First-principles data

formula & symmetry & case & functional & volume [A^3/atom] & lab value \\
\hline
CsCl-type RuV & - & - & DFT (LDA) & 13 & volume = 13.50 Å³/atom (diffraction) \\
C$_4$H$_{10}$F$_4$PbS$_2$ & P2$_1$/c & - & rVV10 & 11 & - \\
ordered TaAs$_{0.5}$P$_{0.5}$ & Imm2 & Imm2 ordered phase, 33% dissimilar pairs & DFT-r2SCAN & 17 & - \\
ZnWSi$_2$ & I$\bar{4}$m2 & - & DFT-r2SCAN & 14 & - \\
SnHgCu$_2$S$_2$Se$_2$ & P1 & - & DFT-r2SCAN & 23 & - \\
C$_2$H$_7$ClN$_4$O$_5$ & P2$_1$/c & at 6 gigapascals & r2SCAN+D3(BJ) & 8 & - \\
PtI$_3$ & P321 & - & mBEEF & 36 & - \\
NiCo$_2$Mn & I$\bar{4}$m2 & - & SevenNet-l3i5 (machine-learned potential) & 11 & - \\
CoCuBi3 & P63mc & - & DFT-r2SCAN & 23 & - \\
CuZr$_2$AsP & P3m1 & at 5 gigapascals & DFT-HSE06 & 17 & - \\
TiPbBa$_2$O$_6$ & Fm$\bar{3}$m & biaxially strained by +3% in the (001) plane & WC & 15 & - \\
AlB$_2$N$_3$ & C2/m & - & vdW-DF & 11 & - \\